Computed values

Q: What does HSE06 hybrid DFT give for cubic HfCo4Zn (F-43m) (remark: doubtful)?
A: The volume is 13.7 Å³ per atom.

Q: What does DFT (PBEsol) give for MgZnSn2Sb4 (P2221) (2 + 2 superlattice)?
A: The volume is 32.6 Å³ per atom.

Task: estimate the SOGGA result for MnP-type palladium monosilicide.
Answer: volume 14.4 Å³ per atom
In experiments on PdSi (Pnma), the volume is 14.51 Å³/atom (diffraction).

Q: What does MACE-MPA-0 (machine-learned potential) give for Rh3Fe (P63/mmc)?
A: The volume is 13.8 Å³ per atom.

Task: estimate the DFT (PBEsol) result for orthorhombic Ag3Au3Sn2 (Pmn21) (superlattice with 2/2 periodicity).
Answer: volume 18.4 Å³ per atom

Q: What does DFT (PBEsol) give for orthorhombic Ni2SnSb (Amm2)?
A: The volume is 16.1 Å³ per atom.

Q: What does SevenNet-l3i5 (machine-learned potential) give for tetragonal Fe2CuCo2NiCd2 (P-4m2) (remark: doubtful: it relaxed to a cell whose proportions differ from the given one's by over 8%)?
A: The volume is 13.6 Å³ per atom.

Q: What does DFT (PBEsol) give for Cs2BiSbS4 (R3m) (1 + 1 superlattice)?
A: The volume is 29.0 Å³ per atom.

Q: What does MACE-MPA-0 (machine-learned potential) give for tetragonal LaRhPdBiAs (P4/nmm)?
A: The volume is 22.0 Å³ per atom.

Task: estimate the rev-vdW-DF2 result for triclinic Ge2Po2TeS (P-1) (superlattice with 2/2 periodicity).
Answer: volume 28.8 Å³ per atom

Q: What does r2SCAN meta-GGA give for SrLaRh (Cmcm)?
A: The volume is 33.0 Å³ per atom.

Q: What does SevenNet-0 (machine-learned potential) give for Y2NiRh (Pmmn) (2 + 2 superlattice)?
A: The volume is 22.2 Å³ per atom.

Q: What does HSE06 hybrid DFT give for NiPdAl (P4/nbm) (2 + 2 superlattice)?
A: The volume is 13.5 Å³ per atom.

Q: What does r2SCAN meta-GGA give for orthorhombic HfZrW2Si2 (Fmm2)?
A: The volume is 16.2 Å³ per atom.

Q: What does MACE-MPA-0 (machine-learned potential) give for orthorhombic Pt2Pd2Fe3Co3 (Pmn21) (superlattice with 2/2 periodicity)?
A: The volume is 13.4 Å³ per atom.

Task: estimate the PET-OMat-S (machine-learned potential) result for HfTiFe4Al2 (P4/mmm) (1 + 1 superlattice).
Answer: volume 13.0 Å³ per atom

Q: What does r²SCAN+SOC give for cubic Mo3Rh (Pm-3n)?
A: The volume is 15.2 Å³ per atom.

Task: estimate the DFT (PBEsol) result for orthorhombic Ti3In (Pmmn).
Answer: volume 17.5 Å³ per atom

Q: What does r2SCAN meta-GGA give for KRbInCuCl6 (F-43m) (1 + 1 superlattice)?
A: The volume is 25.5 Å³ per atom.

Q: What does r²SCAN-L give for K2Na2PoTe (P4mm) (1 + 1 superlattice)?
A: The volume is 35.2 Å³ per atom.

Task: estimate the DFT-LDA result for rock-salt AgBr (Fm-3m).
Answer: volume 22.2 Å³ per atom
As measured, it has a volume of 24.07 Å³/atom (diffraction).

Task: estimate the r2SCAN meta-GGA result for orthorhombic ZrGe2 (zirconium digermanide) (Cmcm).
Answer: volume 18.2 Å³ per atom
Experiment gives it a volume of 17.78 Å³/atom (diffraction).

Task: estimate the DFT (PBEsol) result for tetragonal Ca3Zn (P4/mmm).
Answer: volume 31.8 Å³ per atom

Q: What does SevenNet-l3i5 (machine-learned potential) give for orthorhombic Fe4Co2MnNi (Pmmm) (superlattice with 1/1 periodicity) (remark: doubtful: it relaxed to a cell whose proportions differ from the given one's by over 8%)?
A: The volume is 10.9 Å³ per atom.

Task: estimate the MACE-MPA-0 (machine-learned potential) result for Ca4CdSnPb (R-3m) (2 + 2 superlattice).
Answer: volume 31.9 Å³ per atom

Task: estimate the r²SCAN+D3(BJ) result for monoclinic CaCuAuSn2 (P2/c) (superlattice with 2/2 periodicity).
Answer: volume 22.4 Å³ per atom

Task: estimate the r2SCAN meta-GGA result for hexagonal WO3 (tungstic oxide) (P63).
Answer: volume 12.0 Å³ per atom
When WO3 (P21/c) is measured, the volume is 13.24 Å³/atom (diffraction).

Q: What does PET-OMAD-S (machine-learned potential) give for tetragonal Y4CdPdAg2 (P4/mmm) (superlattice with 1/1 periodicity)?
A: The volume is 22.8 Å³ per atom.

Task: estimate the DFT (PBEsol) result for hexagonal Sr4Pt2AuZn (P-6m2).
Answer: volume 33.1 Å³ per atom

Q: What does CHGNet 0.3.0 (machine-learned potential) give for trigonal MgZnS2 (P3m1) (superlattice with 3/3 periodicity)?
A: The volume is 21.6 Å³ per atom.

Task: estimate the DFT (PBEsol) result for monoclinic Ge4N4SO (Cm).
Answer: volume 14.6 Å³ per atom

Q: What does DFT (PBEsol) give for IrPtAl2 (R-3m) (2 + 2 superlattice)?
A: The volume is 13.9 Å³ per atom.